Calculated properties

crystal	symmetry	case	functional	remark	result	observed
monoclinic La4N3H3(100) slab	P2/m	slab thickness = 12.0 Å	PBEsol	-	surface energy γ 0.71 J m⁻²	-
CsCl-type CoFe(110) slab	-	slab thickness = 8.0 Å	PBE	-	mean nearest-neighbour (NN) spacing 2.417 angstrom; film thickness measured between the outermost atomic centers 6.067 angstrom; minimum interatomic distance 2.369 angstrom	-
rock-salt ThN	Fm-3m	-	PBEsol	-	near-Fermi-level density of states (DOS, window half-width ≈ 0.4 eV) 0.449 states/eV per atom	-
tetragonal LaPd2AsP	I4mm	-	LDA	-	V/N 17.7 Å^3/atom	-
tetragonal ordered TaNSe0.25S0.75	I4mm	-	PBEsol	-	a-axis length 5.024 angstrom; cell length c 12.21 angstrom	-
tetragonal ordered Al0.5Ga0.5P	P-4m2	Se_P defect, 1 of 16 replaced	PBEsol	-	a-axis length 3.858 angstrom; cell length c 5.489 angstrom; ⟨dNN⟩ (dopant site, 4-fold coordination) 2.528 angstrom; relative change in volume per atom 0.615 %	-
LaPd2Ge2	I4/mmm	(100) surface, 6.5 Å film	r2SCAN	-	surface energy γ 1.32 J m⁻²	-
orthorhombic ordered Ga0.125Al0.875	Cmmm	neutral Vac_Ga defect, 32-atom supercell, Ga-rich conditions	LDA	doubtful: it includes the strain energy of another functional's geometry	E_f 0.60 eV	-
monoclinic TiSnSe4 (titanium tin selenide)	P2/m	-	r²SCAN+rVV10	-	near-Fermi-level density of states (DOS, window half-width ≈ 0.2 eV) 0.244 states/eV per atom	-
hexagonal SrGa2 intermetallic	P6/mmm	Ta_Sr defect, 1 of 8 replaced	vdW-DF2	-	near-Fermi-level density of states (DOS, window half-width ≈ 0.4 eV) 0.453 states/eV per atom	-
cubic ordered PbTe0.25S0.75	Pm-3m	-	r2SCAN	-	V/N 29.0 Å^3/atom	-
hexagonal ordered W0.5Mo0.5STe	P-6m2	-	rev-vdW-DF2	-	a-axis length 3.336 angstrom; cell length c 13.30 angstrom	-
tetragonal WGe2 (tungsten germanide)	I4/mmm	Bi_Ge defect, 1 of 18 replaced	r2SCAN	-	a-axis length 3.350 angstrom; cell length c 8.298 angstrom; ⟨dNN⟩ (dopant site, 10-fold coordination) 2.824 angstrom; relative change in volume per atom 2.996 %	-
Nb3CN2	Amm2	(010) surface, 18.3 Å film	PBEsol	-	electron work function 4.16 eV	-
cubic Si4GeC3	P-43m	P_Ge defect, 1 of 4 replaced	r2SCAN	-	ΔE_sub -2.56 eV	-
B20 RuGe(001) slab	-	slab thickness = 9.6 Å	PBE	-	computed band gap 0.00 eV	bulk RuGe (B20 cubic, P213): band gap 0.15 eV (ceramic, electrical resistivity)